Computed values

compound; space group; method; remark; atomic volume [Å^3/atom]; measured
La3AlGa3; #44; r2SCAN; -; 26.7; -
TiMoAl4; #74; MACE-MPA-0 (machine-learned potential); -; 15.4; -
BaCoSi; #129; PBEsol; -; 24.8; -
AgPtCu10; #139; r2SCAN; -; 12.3; -
corundum-type V2O3; R-3c; PBEsol; doubtful; 9.4; volume 9.91 Å³/atom (diffraction)
Fe3Pt2Pd; #10; PBEsol; -; 13.3; -
ZrSn2S2Se4; #8; r²SCAN+D3(BJ); -; 25.3; -
Mg6In2Ga; #189; r2SCAN; -; 21.7; -
Sc3Zn4Al2; #12; PET-OMAD-S (machine-learned potential); -; 17.2; -
Zr5CdPb3; #193; BEEF-vdW; -; 23.3; -
Fr2ScInCl6; #225; r2SCAN; -; 33.7; -
Y2SSe2; Immm; r2SCAN; -; 27.9; -
SnGeSi2O8; #6; MACE-MPA-0 (machine-learned potential); -; 9.5; -
CaCu2AsP; P3m1; MACE-MPA-0 (machine-learned potential); -; 18.7; -
K2Ag2GeS4; #70; r2SCAN; -; 25.0; K2Ag2GeS4 (C2/c): volume 24.66 Å³/atom (diffraction)
Sc8C4S2TeSe; Imm2; PBEsol; -; 15.8; -
CaZn; #221; r2SCAN; -; 24.4; -
AuSn; #62; PET-OMat-S (machine-learned potential); -; 22.7; AuSn (P63/mmc): volume 22.35 Å³/atom (diffraction)
NbW2Mo; #216; r²SCAN+SOC; -; 16.2; -
Ta2Nb3Ni; #166; HSE12; -; 17.0; -
CdCl2-type CoCl2; R-3m; rev-vdW-DF2; -; 19.9; volume 21.09 Å³/atom (diffraction)
CeSF; P4/nmm; PBEsol; -; 17.4; volume 18.58 Å³/atom (diffraction)
Sr2WO5; #5; mBEEF; -; 17.8; -
SrMg2P2; #164; r2SCAN; -; 23.2; -
L12 TiRh3; -; r2SCAN; -; 14.0; volume 13.96 Å³/atom (diffraction)
TaNb4Se4; #87; r2SCAN; -; 18.9; -
CdHg4Se4Te; #119; Stillinger-Weber (force field); -; 29.1; -
Ba3AsPS8; #156; LDA; -; 24.4; -
Ta5Ga3; I4/mcm; PET-OMat-S (machine-learned potential); -; 16.9; -
Y2CuGa; #225; PBEsol; -; 21.3; -
La3Ni4In2; C2/m; PBEsol; -; 20.7; -
Hf3ZrS4Te4; #6; rev-vdW-DF2; -; 26.2; -